First-principles data

Calculations on full-Heusler VCo2Ga with PET-OMat-S (machine-learned potential) yield a formation energy per atom of -0.3 eV per atom. In the lab, it shows a formation enthalpy of -113 kJ/mol (at 298 K, by direct synthesis calorimetry).
With DD-r²SCANH, we obtain for C2H12N12O4 (space group No. 15) (at 2 gigapascals) a theoretical energy band gap of 4.8 eV.
Calculations on YPb2 (space group No. 141) with HSE06 yield an atomic volume of 31 Å³ per atom. In experiments on YPb2 (Cmcm), the volume is 27.77 Å³/atom (diffraction).
With v2-sregTM, we obtain for TiW2CrN4 (space group No. 187) (remark: doubtful) a total magnetic moment per atom of 0.2 μB/atom.
With optPBE-vdW, we obtain for MnCo4Ga5 (space group No. 123) a total magnetic moment per atom of 0.2 μB/atom.
With HSE03, we obtain for Mo2Co5Rh (space group No. 38) (biaxially strained by +3% in the (010) plane) a theoretical energy band gap of 0.0 eV.
With r²SCAN+D3(BJ), we obtain for ReSSe (space group No. 6) an average distance from the Re site to its 6 nearest neighbors of 2.466 Å.
With HSEsol, we obtain for ZrRuCoAl (space group No. 216) (remark: doubtful) a theoretical energy band gap of 0.6 eV.
With HSE06, we obtain for Hf2IrPdSi2 (space group No. 31) a theoretical energy band gap of 0.0 eV.
With r²SCAN+rVV10, we obtain for Mn2Fe3AlS8 (space group No. 166) an atomic volume of 18 Å³ per atom.
With PBEsol, we obtain for TaNi3 (space group No. 59) (uniaxially strained by -1% along [100]) an electronic density of states near the Fermi level (within about 0.2 eV) of 0.614 states/eV per atom, a strain energy Es of 1.224 meV atom⁻¹ and a tension-positive uniaxial stress of -3.208 GPa.
With r²SCAN, we obtain for TiRuIr2Si5 (space group No. 156) (same cell size and shape as TiRuNi2Si5) an electronic density of states near the Fermi level (within about 0.2 eV) of 0.455 states/eV per atom.